Within GGA-PBEsol, In replacing Li (In_Li) (next to 4 Ag and 4 Li) in Li₄Ag₂PbBi (R3m, No. 160) (1 of 16 replaced) is found to have a lattice parameter along the a axis of 4.745 angstrom, a lattice parameter c of 23.34 angstrom, an average bond length at the dopant site (8 nearest neighbors) of 2.927 angstrom and a relative variation of the volume per atom of 2.025 %. The (112̄0) facet of ZrTa₂C₃ (P3̄m1, No. 164) (film 9.6 angstroms in thickness) was studied in r²SCAN+SOC, where its calculated Eg equals 0.0 eV. ZnTlGaO₄ (R3m, No. 160) was studied in GGA-PBE, where its volume per atom equals 13 Å3/atom. Within GGA-PBEsol, the (0001) facet of Ru (film 4.3 angstroms in thickness) is found to have an electron work function of 5.1 eV. As measured, it has a work function of 5.51 eV ((0001) face). Within DFT-LDA, N replacing O (N_O) (site 1 of 4) in Mg₄CdCuO₆ (P2/m, No. 10) (dopant: N, 16.7%) (remark: doubtful: the moment doesn't fit the electron count, so bands are partly filled on this k-mesh) is found to have a calculated largest energy gap near the Fermi level of 1.953 eV and a calculated occupied-unoccupied gap of 0.000 eV. Within GGA-PBEsol, neutral antisite Sb on the As sublattice (Sb_As) (site 3 of 3) in In₃AlAs₃Sb (R3m, No. 160) (vs. pure elements, 32 atoms/cell) (remark: doubtful) is found to have an E_form of 0.3 eV. Sr₂SbVO₆ (Pm, No. 6) was studied in GGA-PBE, where its E_form equals -2.3 eV atom⁻¹. Within r2SCAN meta-GGA, a neutral vacancy on the Mo sublattice (V_Mo) (site 2 of 2) in MoN (P31c, No. 159) (48 atoms/cell) is found to have an electronic density of states near the Fermi level (within about 0.4 eV) of 0.397 states/eV per atom. The (001) surface of rock-salt MgSe (Fm-3m) (8.2 Å film) was studied in r2SCAN meta-GGA, where its electron affinity (EA) equals 3.1 eV. The (101̄0) facet of TiMoN₂ (P3̄m1, No. 164) (film 7.4 angstroms in thickness) was studied in GGA-PBEsol, where its E_surf equals 2.3 J/m^2. W substituting for Ta in TaPbSe2 (P-6m2) (11.1% W) was studied in GGA-PBE (remark: doubtful), where its electronic density of states near the Fermi level (within about 0.4 eV) equals 0.321 states/eV per atom. The (010) facet of CoFe (Cmmm, No. 65) (film 4.0 angstroms in thickness) was studied in RPBE (remark: doubtful: it includes the strain energy of another functional's geometry), where its E_surf equals 2.2 J/m^2.